DFT results

compound; space group; case; functional; remark; result; measured
Ba2BiTaO6; C2/m; -; WC; -; formation enthalpy -2.7 eV per atom; -
Nb3Ru; Immm; -; HSEsol+SOC; -; "mean density of states in a window of roughly ±0.2 eV centred on E_F 0.450 states/eV per atom; average electron speed at the Fermi level 6.429 10⁵ m/s"; -
C40 CrSi2; P6_222; at 5 GPa; LAK; -; volume per atom 11 Å³ per atom; CrSi2 (P6422) at ambient pressure: volume 12.02 Å³/atom (diffraction)
Al4NPAs2; Pm; -; DFT-HSE06; doubtful: it includes the strain energy of another functional's geometry; formation enthalpy -0.6 eV per atom; -